First-principles data

In the lab, Mg2Mo3O8 (P63mc) shows a = 5.763, c = 9.877 Å (293 K, diffraction). Within r2SCAN, majindeite (Mg2Mo3O8) (remark: doubtful: a label or description may not fit the structure that was computed) is found to have a length of lattice vector a of 5.751 Å and a c-axis lattice parameter of 10.34 Å.

L12 Pt3Ag (Pm-3m) was studied in PBEsol, where its density of states N(E) averaged over approximately E_F ± 0.2 eV equals 0.875 states/eV per atom.

CaCd2TeO6 (R3) was studied in HSE06, where its harmonic mean of the directional hole effective masses equals 3.595 mₑ.

the SrPdNiGa5 (010) surface (Imm2) (film thickness 17.8 Å) was studied in LDA (remark: doubtful: it includes the strain energy of another functional's geometry), where its E_surf equals 1.32 J m-2.

A Mg dopant on a Mo site in tetragonal strontium molybdate (sublattice concentration 1/4) was studied in PBEsol+U, where its total spin moment per cell equals 4 μB and its largest local magnetic moment (spin contribution) equals 0.821 μB.

Pd4Ag (R-3m) was studied in MS0, where its density of states N(E) averaged over approximately E_F ± 0.4 eV equals 1.324 states/eV per atom.

Within r2SCAN, a S dopant on a Se site (site 1 of 3) in Sn5TeSe5 (P-1) (sublattice concentration 1/15) (remark: doubtful: the cells may differ in a second way, such as a distortion that only some of them made, so their differences needn't come from the stated change) is found to have a length of lattice vector a of 5.983 Å, a unit-cell parameter b of 7.251 Å, a c-axis lattice parameter of 8.496 Å and a lattice volume change on a per-atom basis of 1.034 %.

Within HSE06, Ge substituting for Al in Y3Zn9Al2 (C2/m) (1 in 4) (remark: doubtful: it includes the strain energy of another functional's geometry) is found to have a ΔE_sub of 0.01 eV.

Within GAM, the (100) surface of InAlAsSb (Pmmn) (17.5 Å film) (remark: doubtful) is found to have a density of states N(E) averaged over approximately E_F ± 0.2 eV of 0.371 states/eV per atom.

Within PBEsol, the UVC2 (100) surface (Pnma) (film thickness 5.5 Å) (remark: doubtful: differences from other cells or methods may come from unequal k-meshes, smearings or other settings) is found to have a largest local magnetic moment (spin contribution) of 1.059 μB.

Within GFN1-xTB (tight binding), a B dopant on a Si site (site 1 of 6) in SnSi6C4Ge3 (P1) (sublattice concentration 1/18) is found to have a density of states N(E) averaged over approximately E_F ± 0.4 eV of 0.104 states/eV per atom.

Within HSEsol, a (110)-oriented surface of perite (PbBiO2Cl) (film thickness 5.1 Å) is found to have a valence band maximum below the vacuum level of 6.06 eV.

the pyrite-type magnesium ditelluride (110) surface (film thickness 9.9 Å) was studied in r2SCAN, where its E_surf equals 0.46 J m-2.

Mg5S3TeSe (Imm2) was studied in PBEsol (remark: doubtful), where its electron effective mass m* equals 0.31 mₑ.

Experiment gives bulk SiO2 (P42/mnm) an optical gap of 8.75 eV (single crystal, 290 K, optical absorption threshold). The (100) surface of stishovite (SiO2) (P42/mnm) (8.4 Å film) was studied in LDA, where its calculated electronic band gap equals 4.71 eV.

CaCoSi (P4/nmm) was studied in HSE06, where its calculated electronic band gap equals 0.00 eV.